DFT results

Mg3SeTe2 (P3m1) by PBE+D3(BJ) => mean atomic volume 30.4 Å³/atom
WTeO6 (P4/mmm) by PET-OMat-S (machine-learned potential) => mean atomic volume 14.2 Å³/atom
CsS2O6 (Fd-3m) by PBE => mean atomic volume 11.5 Å³/atom
ScAlN2 (P-6m2) by r2SCAN => mean atomic volume 11.7 Å³/atom
HfZr2S6 (P-3m1) by PBEsol => mean atomic volume 18.4 Å³/atom
InGa3As2Sb2 (Cmm2), +2% biaxial strain parallel to (001) by PBE+D3 => mean atomic volume 28.6 Å³/atom
Au3Cd (Pm-3m) by optB88-vdW => mean atomic volume 18.7 Å³/atom; vs experimental value: Au3Cd (P4/mmm): volume 17.46 Å³/atom (diffraction)
MgZn6O7 (C2/m) by MACE-MPA-0 (machine-learned potential) => mean atomic volume 10.1 Å³/atom
Ag3Cu4Al3 (P3m1) by PET-MAD-S 1.6 (machine-learned potential) => mean atomic volume 14.5 Å³/atom
rutile HfO2 (P42/mnm) by PW91 => mean atomic volume 12.8 Å³/atom; vs experimental value: HfO2 (P21/c): volume 11.53 Å³/atom (diffraction)
WMoSe2Te2 (P3m1), +1% biaxial strain parallel to (0001) by rev-vdW-DF2 => mean atomic volume 23.3 Å³/atom
Zr2Ti4NbN7 (R-3m), P = 3 GPa by PBE => mean atomic volume 10.4 Å³/atom
In2AlSb3 (P3m1) by LDA => mean atomic volume 31.5 Å³/atom
CrB-type HfAl, P = 20 GPa by PBE => mean atomic volume 16.7 Å³/atom
cubic VN by LDA => mean atomic volume 8.3 Å³/atom; vs experimental value: volume 8.79 Å³/atom (diffraction)
Sn2GeSi (Pmm2) by PBEsol => mean atomic volume 27.6 Å³/atom
Na3TaNb2O9 (P-3m1), +2% biaxial strain in the (0001) plane by PBE => mean atomic volume 12.8 Å³/atom
TeO3 (R-3c) by r2SCAN+rVV10 => mean atomic volume 11.3 Å³/atom; vs experimental value: volume 11.27 Å³/atom (diffraction)
AlBAs2 (P3m1) by SevenNet-l3i5 (machine-learned potential) => mean atomic volume 18.9 Å³/atom
TiW5N6 (C2/m) by PET-OMat-S (machine-learned potential) => mean atomic volume 10.8 Å³/atom
Li2LaAl (Fm-3m) by r2SCAN => mean atomic volume 21.5 Å³/atom
L10 FePd by PET-OMat-S (machine-learned potential) => mean atomic volume 13.0 Å³/atom
L12 Fe3Ge by PET-OMat-S (machine-learned potential) => mean atomic volume 12.0 Å³/atom; vs experimental value: Fe3Ge (P63/mmc): volume 12.21 Å³/atom (diffraction)
WNbSSe3 (P3m1) by r2SCAN+D3(BJ) => mean atomic volume 20.6 Å³/atom